DFT results

compound & symmetry & case & functional & remark & result & experiment \\
\hline
ordered CsSnCl$_{1.5}$Br$_{1.5}$ & P4mm, no. 99 & +0.8% biaxial strain in the (110) plane & LDA & - & harmonic average of the effective mass of holes over crystal directions 0.180 mₑ & - \\
monoclinic Ga$_{2}$S$_{3}$ & Cc, no. 9 & - & PET-OMAD-S (machine-learned potential) & - & volume per atom 21.2 Å³/atom & volume 21.34 Å³/atom (294 K, diffraction) \\
In2GaAlO6 & R3 & - & MACE-MPA-0 (machine-learned potential) & - & lowest optical-branch frequency at the BZ center (negative for an imaginary mode) 134.2 cm-1 & - \\
stranskiite (CuZn$_{2}$As$_{2}$O$_{8}$) & - & +2.25% biaxial strain in the (010) plane & HSE06 & - & maximum local spin moment 0.741 μB & - \\
NaBa$_{4}$Bi$_{3}$O & I4/mcm, no. 140 & - & MACE-MPA-0 (machine-learned potential) & - & volume per atom 36.9 Å³/atom & - \\
Si$_{2}$GeSb$_{4}$ & P2$_{1}$/m, no. 11 & - & PBE & - & formation enthalpy 0.33 eV per atom & - \\
SiGe & Pmma & -2.4% biaxial strain in the (100) plane & GFN1-xTB (tight binding) & without LO-TO splitting & top zone-centre optical mode 446 cm-1 & Si0.5Ge0.5 (diamond-type random alloy, Fd-3m): highest zone-centre phonon 490 cm⁻¹ (film, 300 K, Raman scattering) \\
spinel CdCr2S4 & Fd-3m & spins ferromagnetic & r2SCAN & - & maximum local spin moment 2.806 μB & CdCr2S4 (normal cubic spinel, Fd-3m): ordered moment 3 μB (single crystal, for Cr, 2 K, SQUID magnetometry) \\